When La4 Pb1 Pt3 in #25 is calculated with vdW-DF3-opt1, the DOS near E_F (about ±0.4 eV) is 0.699 states/eV per atom.
We ran DFT-r2SCAN on a neutral Rh vacancy in Mg2RhAu in P4/mmm (32-atom cell) and found that its DOS near E_F (about ±0.4 eV) is 0.289 states/eV per atom.
We ran SOGGA on Sn at the Ge position (Sn_Ge) in Al2 Ba1 Ge2 in #139 (1 out of 10) (remark: doubtful: it includes the strain energy of another functional's geometry) and found that its substitution energy E_sub is 0.4 eV.
We ran PET-OMat-S (machine-learned potential) on P substituting for C in HfZrCN in I-4m2 (1 in 8) and found that its substitution energy E_sub is 1.2 eV.
When the Cl4 Cu1 Li3(11-20) surface in #160 (9.5 Å thick film) is calculated with DFT-r2SCAN, the surface energy σ is 0.2 J/m².
We ran PBEsol+D3(BJ) on the K1 O1 Tl1(010) surface in #12 (5.4 Å thick film) (remark: doubtful: it includes the strain energy of another functional's geometry) and found that its surface energy σ is 0.7 J/m².
We ran r²SCAN+rVV10 on the Cr1 Cu1 O3 S1 Sr2(100) surface in #129 (7.7 Å thick film) and found that its EA is 2.1 eV.
We ran DFT-r2SCAN on a neutral Mn antisite on the Mg site (Mn_Mg) (next to 12 Mg) in Mg14 Mn1 Y1 in #187 (32-atom cell, chemical potentials of the pure elements) (remark: doubtful: it includes the strain energy of another functional's geometry) and found that its E_f is 0.4 eV.
When the Al2 Si2 Sr3(010) surface in #71 (7.1 Å thick film) is calculated with DFT-PBEsol, the surface energy σ is 0.9 J/m².
When a neutral vacant Cd site (Vac_Cd) in Cd1 Hg1 Mg1 Te3 in #115 (24-atom cell, chemical potentials of the pure elements) is calculated with DFT-HSE06 (remark: doubtful: it includes the strain energy of another functional's geometry), the E_f is 3.5 eV.
We ran DFT-r2SCAN on Cu1 Hf1 Ni2 in #139 and found that its length of lattice vector a is 3.786 Å and its unit-cell edge length c is 7.275 Å.
We ran MACE-MPA-0 (machine-learned potential) on SiO2 in Ibam and found that its atomic volume is 14 A^3/atom. In the lab, SiO2 (P3221) shows a volume of 12.57 Å³/atom (diffraction).
When Al3 Hf3 Rh2 in #189 is calculated with DFT-PBEsol, the DOS near E_F (about ±0.4 eV) is 0.507 states/eV per atom.
When the Al5 Ru6 W1(010) surface in #65 (19.0 Å thick film) is calculated with WC, the DOS near E_F (about ±0.2 eV) is 0.600 states/eV per atom.
We ran DFT-PBEsol on Cd at the Ag position (Cd_Ag) (next to 8 Ag and 4 Au) in Ag2 Au1 in #70 (1 out of 16) and found that its DOS near E_F (about ±0.4 eV) is 0.282 states/eV per atom.
We ran DFT-PBEsol on the Cu2 Ni1 Rh1(010) surface in #12 (7.7 Å thick film) and found that its vacuum work function is 4.6 eV.
We ran DFT-HSE06 on the Cu2 Hf1 Se3(110) surface in #12 (11.2 Å thick film) and found that its ionization potential is 6.0 eV.
We ran PET-OMat-S+D3(BJ) (machine-learned potential) on a freestanding sheet of Bi2 S3 Sb4 Te6 in #8 (1 layer thick) and found that its cleaving energy is 0.4 J/m².
When C at the N position (C_N) (next to 4 Hf and 2 W) in Hf1 N2 W3 in #99 (1 out of 8) is calculated with DFT-HSE06, the substitution energy E_sub is 1.8 eV.
When a freestanding sheet of ordered ZrSnS3.5Se0.5 in #6 (layer count 2) is calculated with r²SCAN+D3(BJ), the calculated smallest direct gap is 0.594 eV.
We ran PET-OMat-S (machine-learned potential) on the Ga5 Pt1 Sc3(10-10) surface in #189 (22.9 Å thick film) and found that its surface energy σ is 1.3 J/m².
We ran BEEF-vdW on Sb at the Ge position (Sb_Ge) in Ge1 Sc2 Te1 in #194 (1 out of 8) (remark: doubtful: it includes the strain energy of another functional's geometry) and found that its substitution energy E_sub is -0.3 eV.
When the Co1 Cr1 P1(010) surface in #62 (5.2 Å thick film) is calculated with PBEsol+DMFT, the calculated E_gap is 0.0 eV.
When the Co3 Si1(101) surface in #140 (6.0 Å thick film) is calculated with DFT-r2SCAN, the surface energy σ is 1.8 J/m².